trigonal In4Al2As3Sb3 [P3m1, No. 156]
functional: PET-OMat-S (machine-learned potential)
formation energy from the elements: -0.18 eV atom⁻¹

Ag [Fm-3m]
functional: revPBE
mean atomic volume: 18.4 Å3/atom
experiment: volume = 17.06 Å³/atom (diffraction)

orthorhombic GaAl2BAs4 [Pmm2, No. 25]
functional: DFT (LDA)
formation energy from the elements: -0.20 eV atom⁻¹

monoclinic WMoS2Se2 [Pm, No. 6], +3% biaxial strain in the (001) plane, other dimensions held
functional: rev-vdW-DF2
calculated lowest direct bandgap: 1.315 eV
experiment: WMoS2Se2 (alloy, P63/mmc): optical gap = 1.74 eV (nanostructure, UV-Vis absorbance)

trigonal GaYN2 [P3m1, No. 156]
functional: PET-MAD-S 1.6+D3(BJ) (machine-learned potential)
mean atomic volume: 14.7 Å3/atom

beta-InSe, -1.5% biaxial strain in the (0001) plane
functional: PBE+D3
direction-averaged hole mass mh (harmonic mean): 0.166 m₀
strain energy: 3.328 meV/atom
⟨σ∥⟩ (tension positive): -1.198 GPa
experiment: unstrained InSe (hexagonal): hole mass = 0.5 m_e (in the basal plane)

trigonal Pb6S5Se [P-3m1, No. 164]
functional: DFT (LDA)
mean atomic volume: 24.9 Å3/atom

CdGeI6, isolated sheet
functional: DFT-r2SCAN
valence band maximum below the vacuum level: 6.45 eV

trigonal ordered Sc0.5In0.5N [P3m1, No. 156]
functional: PBE0
calculated energy gap: 2.95 eV

orthorhombic SrPbZr2O6 [Pmm2, No. 25], -0.8% biaxial strain in the (010) plane
functional: MACE-MPA-0 (machine-learned potential)
mean atomic volume: 14.9 Å3/atom

monoclinic ZrPb3C4 [Pm, No. 6], at 3 GPa
functional: DFT-PBE
density of electronic states g(E) within roughly 0.2 eV on either side of the Fermi level: 0.258 states/eV per atom

trigonal W2Mo [P-3m1, No. 164], -1.5% biaxial strain in the (0001) plane
functional: DFT-PBEsol
out-of-plane strain ε⊥ for the (0001) orientation: 1.420 %

wurtzite BeO, +1.6% uniaxial strain along [0001]
functional: PBEsol+D3(BJ)
mean atomic volume: 6.9 Å3/atom
experiment: unstrained BeO (P63mc): volume = 6.90 Å³/atom (diffraction)

hexagonal ordered Co2Ge0.5Si0.5 [P-6m2, No. 187], on the lattice of Pd4GeSi
functional: DFT-PBE
net spin moment: 0.73 Bohr magnetons per atom

trigonal ordered ZnS0.5Se0.5 [P3m1, No. 156]
functional: HSE06@PBE
calculated energy gap: 2.33 eV

cubic Li2AgSn [F-43m, No. 216], at 5 GPa
functional: TPSS
density of electronic states g(E) within roughly 0.2 eV on either side of the Fermi level: 0.241 states/eV per atom
average vF: 10.76 10⁵ m/s

cubic GeO2 [Pa-3, No. 205]
functional: GW (G0W0@PBE)
calculated lowest direct bandgap: 1.677 eV
experiment: GeO2 (rutile, P42/mnm): band gap = 4.68 eV (10 K, optical absorption)

CsNbWO6 [Imma], +4.5% biaxial strain in the (100) plane
functional: DFT-r2SCAN
electron effective mass m*: 0.83 m₀

tetragonal LaFePtSi2 [I-4m2, No. 119]
functional: DFT-PBE
formation energy from the elements: -0.84 eV atom⁻¹

tetragonal V2S5 [I4/mmm, No. 139]
functional: DFT-PBEsol
density of electronic states g(E) within roughly 0.2 eV on either side of the Fermi level: 0.677 states/eV per atom

GaAlSb2 [R3m], +2.4% biaxial strain in the (0001) plane
functional: PET-OMAD-S (machine-learned potential)
strain energy: 10.85 meV/atom
⟨σ∥⟩ (tension positive): 2.450 GPa

alpha-Sn
functional: PW91
density of electronic states g(E) within roughly 0.2 eV on either side of the Fermi level: 0.061 states/eV per atom

GeS, isolated sheet
functional: DFT (LDA)
direction-averaged hole mass mh (harmonic mean): 0.373 m₀

hexagonal Gd2RuAg3 [P63/mmc, No. 194]
functional: PBE+U
lattice parameter along the a axis: 5.477 Å
lattice parameter c: 9.631 Å